DFT results

Task: estimate the r2SCAN+D3(BJ) result for C4H5BrN2O (P-1) (at 3 GPa) (remark: doubtful).
Answer: conduction-band effective mass 2.27 m_e

Task: estimate the LAK result for Ag4 Pd5 (I4/mmm).
Answer: electronic DOS in a window of about ±0.2 eV centered on the Fermi energy 0.455 states/eV per atom

Task: estimate the r2SCAN result for Ge2 Nb3 Si1 V3 (P-62m) (at 20 GPa).
Answer: magnetization M 0.40 μB per atom

Task: estimate the HSE06 result for Bi1 Nb2 Sb1 Ti2 (I4mm).
Answer: electronic DOS in a window of about ±0.2 eV centered on the Fermi energy 0.574 states/eV per atom, Voigt–Reuss–Hill shear modulus 22.68 GPa, aggregate Young's modulus Y (VRH) 63.42 GPa, elastic tensor component C11 107.5 GPa, elastic tensor component C12 90.05 GPa and elastic tensor component C13 90.04 GPa

Task: estimate the r2SCAN result for Ta3Ru (P4/mmm) (-1.5% biaxial strain in the (001) plane).
Answer: electronic DOS in a window of about ±0.2 eV centered on the Fermi energy 0.403 states/eV per atom, average Fermi velocity 5.867 10⁵ m/s, E(ε) − E(0) 9.945 meV/atom and average in-plane stress (tensile positive) -6.182 GPa

Q: What does r2SCAN give for As2 Ba1 Mn1 O2 Sr1 Zn2 (I4mm) (biaxially strained by +1% in the (001) plane)?
A: The electronic DOS in a window of about ±0.2 eV centered on the Fermi energy is 0.056 states/eV per atom, the spin polarisation of the electronic states near the Fermi level is 42.05 %, the maximum local spin moment is 4.356 Bohr magnetons, the E(ε) − E(0) is 2.080 meV/atom and the average in-plane stress (tensile positive) is 1.800 GPa.

Task: estimate the AM05 result for Co1 Cu2 Ga1 Se4 (Fmm2) (UUD spin structure).
Answer: magnetization M 0.11 μB per atom

Q: What does PBEsol+DMFT give for Co2 Mn1 Ni1 Pt4 (P2/m)?
A: The maximum dynamically screened moment of a d shell in the paramagnetic state is 3.670 Bohr magnetons and the largest instantaneous d-shell moment m_inst is 3.820 Bohr magnetons.

Q: What does rSCAN give for Mg1 Mo1 N2 (P-6m2) (remark: doubtful: it includes the strain energy of another functional's geometry)?
A: The ΔE relative to the P63/mmc configuration is 486.6 meV/atom.

Task: estimate the LDA result for Hf5 S3 Zr1 (R3).
Answer: electronic DOS in a window of about ±0.2 eV centered on the Fermi energy 0.304 states/eV per atom

Task: estimate the HSE06 result for Ge2 O3 Zn1 (P21/m) (remark: doubtful: it includes the strain energy of another functional's geometry).
Answer: ΔHf -1.08 eV atom⁻¹

Q: What does PET-OMat-S (machine-learned potential) give for TiMnO3-II?
A: The V/N is 11.1 Å^3/atom.
Measurements on TiMnO3 (R-3) find a volume of 10.89 Å³/atom (diffraction).

Q: What does r2SCAN give for Mg1 Pb3 S6 Sn2 (P3m1) (biaxially strained by -0.5% in the (0001) plane)?
A: The E(ε) − E(0) is 0.383 meV/atom and the average in-plane stress (tensile positive) is -0.465 GPa.

Task: estimate the GW (G0W0@PBE) result for rock-salt potassium hydride.
Answer: theoretical bandgap energy 5.95 eV

Q: What does MACE-MPA-0 (machine-learned potential) give for Pt4 Sb6 Sr1 (C2/c)?
A: The V/N is 25.1 Å^3/atom.

Task: estimate the TPSSh result for Hg3 Mg2 S1 Se1 Te3 (C2221).
Answer: theoretical lowest direct band-gap energy E_dir 0.898 eV

Task: estimate the r2SCAN result for cubic lanthanum aluminum oxide (Pm-3m) (biaxially strained by -2% in the (001) plane).
Answer: V/N 10.6 Å^3/atom
Experiment gives unstrained LaAlO3 (Pm-3m) a volume of 11.11 Å³/atom (diffraction).

Q: What does r2SCAN give for lead zirconium oxide (PbZrO3) (R-3)?
A: The calculated density is 6.672 g/cm³, the average nearest-neighbor distance ⟨dNN⟩ is 2.134 angstrom, the cell parameter a is 5.561 angstrom, the cell length c is 19.32 angstrom and the average nearest-neighbor distance at the 6-coordinate Zr site is 2.105 angstrom.
In experiments on PbZrO3 (Pbam), the density is 8.3 g/cm³.

Q: What does PBEsol give for Nb1 Ni7 (Fm-3m)?
A: The frequency of the lowest Γ-point optical mode (negative values denote imaginary frequencies) is 114.8 cm-1.

Q: What does r2SCAN+D3(BJ) give for Br2 Ge1 La2 (P-3m1)?
A: The conduction-band effective mass is 0.38 m_e.

Task: estimate the MACE-MPA-0 (machine-learned potential) result for Ag4 Au3 Sr2 (Fmmm).
Answer: frequency of the lowest Γ-point optical mode (negative values denote imaginary frequencies) 12.88 cm-1

Task: estimate the BEEF-vdW result for FeNi2 (P-3m1).
Answer: magnetization M 1.30 μB per atom
As measured, FeNi2 (alloy, Fm-3m) has a saturation moment per atom of 1.444 μB (2 K, SQUID).

Task: estimate the CHGNet 0.3.0 (machine-learned potential) result for Ru7 Ti2 (Fmmm) (uniaxially strained by +1.5% along [001]).
Answer: V/N 14.9 Å^3/atom

Q: What does r2SCAN give for Rb2PdSSe (Cm) (remark: doubtful)?
A: The hole effective mass (harmonic mean over directions) is 1.215 m_e.

Q: What does WC give for Ba2CaB6O12 (R-3)?
A: The theoretical bandgap energy is 5.00 eV.
In experiments on it, the optical gap is 6.97 eV (single crystal, UV transmission cutoff).

Q: What does MACE-MPA-0 (machine-learned potential) give for Ba5 O1 S1 Sb2 (P4/mmm)?
A: The ΔHf is -1.59 eV atom⁻¹.

Task: estimate the N12 result for BaZrS3 (I4/mcm).
Answer: elastic tensor component C33 159.7 GPa, elastic tensor component C44 24.71 GPa, isotropic Poisson ratio (VRH) 0.300, aggregate compressional wave velocity VP 5.230 km s⁻¹, shear sound speed (polycrystalline) 2.794 km s⁻¹ and Debye temperature from elastic wave velocities 321.9 K

Task: estimate the MS-B86bl result for Cd2 N4 Nb1 W1 (P-6m2).
Answer: theoretical bandgap energy 0.00 eV

Q: What does MACE-MPA-0 (machine-learned potential) give for Ge7 Pb6 Sn3 (R3m)?
A: The V/N is 32.5 Å^3/atom.

Task: estimate the r2SCAN result for Cr1 H6 Na3 (C2/m).
Answer: V/N 11.1 Å^3/atom

Task: estimate the r2SCAN result for Al3 Ga1 Ir2 Zr2 (Cm).
Answer: shortest Ga–neighbor distance in the first coordination shell 2.552 angstrom and maximum first-shell Ga–neighbour separation r_max 3.198 angstrom

Task: estimate the SCAN0 result for ramsdellite-type titania (uniaxially strained by +1.2% along [001]).
Answer: theoretical lowest direct band-gap energy E_dir 5.328 eV
In experiments on unstrained TiO2 (anatase, I41/amd), the smallest direct gap is 3.5 eV.